Computed values

Ga2InN5Sc2 in R-3m, No. 166 by DFT (LDA) → ΔHf -1.05 eV per atom
HfSSe, sheet, +0.8% uniaxial strain along a shortest lattice vector by DFT-PBE → lowest Γ-point phonon frequency excluding acoustic modes (imaginary reported as negative) 95.66 1/cm
ordered RuGe0.5Si0.5 in Pmn21, No. 31 by DFT (r2SCAN) → electronic DOS in a window of about ±0.2 eV centered on the Fermi energy 0.662 states/eV per atom
FeNi2Pt in Pmmm, No. 47, (001) plane strained biaxially by +2.4% by DFT (LDA) → theoretical band gap 0.00 eV
GaTa in Cmmm, No. 65 by MACE-MPA-0 (machine-learned potential) (remark: without LO-TO splitting) → maximum zone-center phonon frequency (no LO-TO splitting) 195 1/cm
L12 Ag3Au in Pm-3m, No. 221 by DFT-PBEsol → V/N 16.7 Å³/atom
CoF4Ni in P21/c, No. 14 by SevenNet-l3i5 (machine-learned potential) → arithmetic mean of the Voigt and Reuss shear moduli 34.90 GPa, Hill-averaged Young's modulus 93.77 GPa
Mn7Ni6Ga13 in R-3m by DFT-PBE → lattice parameter a 12.55 Å, lattice parameter c 7.773 Å
CdCl8Li6 in Fm-3m, No. 225, at the lattice parameters of Li6MgCl8 by DFT-PBEsol → theoretical minimum direct band gap 4.136 eV
C15 CaPt2 by PET-OMat-S (machine-learned potential) → speed of sound (longitudinal, polycrystalline) 3.965 km s⁻¹, isotropic aggregate VS 2.053 km s⁻¹, elastic Debye temperature θD 256.1 K
B4C4CuLi3 in P2/m, No. 10 by DFT-PBE → ΔHf -0.25 eV per atom
C in Fd-3m, No. 227 by hybrid DFT (HSE06) → theoretical band gap 5.79 eV [measured: band gap = 5.33 eV (diamond, 298 K)]
PdSe2 in Pa-3, No. 205, relaxed from the Pbca structure by vdW-DF-C09 → V/N 20.1 Å³/atom [measured: PdSe2 (Pbca): volume = 21.20 Å³/atom (diffraction)]
C3Hf2V in P2/m, No. 10 by PET-OMat-S (machine-learned potential) → V/N 11.4 Å³/atom
Al2AsGa3P4 in Cm, No. 8 by PET-MAD-S 1.6+D3(BJ) (machine-learned potential) → V/N 20.5 Å³/atom
Li2SrTaNbO7 in Cmmm by SevenNet-l3i5 (machine-learned potential) → ΔHf -2.71 eV per atom